Simulation summary

When Ag2InGaSeTe3 (space group #1) (2 GPa) is calculated with DFT-PBEsol (remark: without LO-TO splitting), the highest Γ-point phonon frequency is 231 cm^-1. When PtPd3 (space group R-3m) is calculated with RPA@PBEsol (remark: doubtful: it includes the strain energy of another functional's geometry), the formation enthalpy is 0.00 eV atom⁻¹. We ran DFT (r2SCAN) on zinc-blende CdSe (+1% [110] uniaxial strain) and found that its strain energy is 0.321 meV per atom and its uniaxial stress (tension positive) is 0.432 GPa. We ran r²SCAN+D3(BJ) on PtSe2 (space group R-3m) and found that its lowest ω_opt(Γ) (< 0 if imaginary) is 178.1 cm^-1. We ran PET-OMAD-S (machine-learned potential) on PbZn3Se2Te2 (space group #8) and found that its formation enthalpy is -0.40 eV atom⁻¹. Experimentally, unstrained MoS2 (R3m) has a volume of 17.73 Å³/atom (diffraction). We ran r²SCAN+rVV10 on 3R-MoS2 (+2% [0001] uniaxial strain) and found that its volume per atom is 18.3 A^3/atom. When ZrTiPt2Si2 (space group #115) (-2.4% (100) biaxial strain, out-of-plane dimension fixed) is calculated with DFT-PBEsol, the strain energy is 26.99 meV per atom and the mean in-plane stress (negative in compression) is -10.81 GPa. When ScGa2AlN4 (space group Pmm2) is calculated with DD-PBE0, the calculated lowest direct bandgap is 4.122 eV. When SrPtSn2Si (space group #107) is calculated with r²SCAN+rVV10, the calculated VBM–CBM gap is 0.00 eV. When SrPt2ZnGa (space group #119) is calculated with optPBE-vdW, the volume per atom is 20.7 A^3/atom. We ran DFT-PBEsol on Ca6SnO8 (space group Fm-3m) and found that its formation enthalpy is -2.84 eV atom⁻¹. We ran DFT (r2SCAN) on Rb3Ag2I5 (space group #71) and found that its directionally averaged hole effective mass (harmonic mean) is 0.873 m0. When unstrained TeO2 (alpha-TeO2 tetragonal, P41212) is measured, the highest zone-centre phonon is 784 cm⁻¹ (single crystal, polarized Raman). When γ-TeO2 (sheared by +4.5% between the [010] and [001] axes) is calculated with DFT-PBEsol (remark: without LO-TO splitting), the highest Γ-point phonon frequency is 778 cm^-1. We ran DFT-PBEsol on Ag2CuIn (space group #47) and found that its formation enthalpy is 0.01 eV atom⁻¹. When Mg2Pd3Sb (space group #164) is calculated with vdW-DF, the density of states N(E) averaged over approximately EF ± 0.2 eV is 0.344 states/eV per atom. When BaCaHf2O6 (space group Imm2) (on the lattice of SrCaHf2O6) is calculated with GW (G0W0@PBEsol), the calculated lowest direct bandgap is 5.815 eV. When ZnHgO2 (space group C2/c) is calculated with DFT-PBEsol, the lowest ω_opt(Γ) (< 0 if imaginary) is 39.23 cm^-1. We ran DFT (r2SCAN) on ZnPbBi2 (space group #122) and found that its calculated VBM–CBM gap is 0.00 eV. We ran hybrid DFT (HSE06) on AgNaSn2I6 (space group #146) and found that its lowest ω_opt(Γ) (< 0 if imaginary) is 12.89 cm^-1. When TiIr2Ga (space group #139) is calculated with MS1, the density of states N(E) averaged over approximately EF ± 0.2 eV is 0.238 states/eV per atom and the Fermi-surface average of vF is 7.668 10⁵ m/s. We ran DFT (r2SCAN) on In5GaN2Bi4 (space group #5) (remark: doubtful) and found that its density of states N(E) averaged over approximately EF ± 0.4 eV is 0.361 states/eV per atom. As measured, GaP (F-43m) has a highest zone-centre phonon of 364.2 cm⁻¹ (far-infrared ellipsometry). We ran hybrid DFT (HSE06) on rock-salt GaP (space group Fm-3m) (remark: without LO-TO splitting) and found that its highest Γ-point phonon frequency is 132 cm^-1. When Rb2AuI (space group #63) is calculated with CAM-B3LYP, the Debye temperature from elastic constants is 99.48 K. We ran SevenNet-l3i5 (machine-learned potential) on Ti3RuCN3 (space group #25) and found that its volume per atom is 9.9 A^3/atom.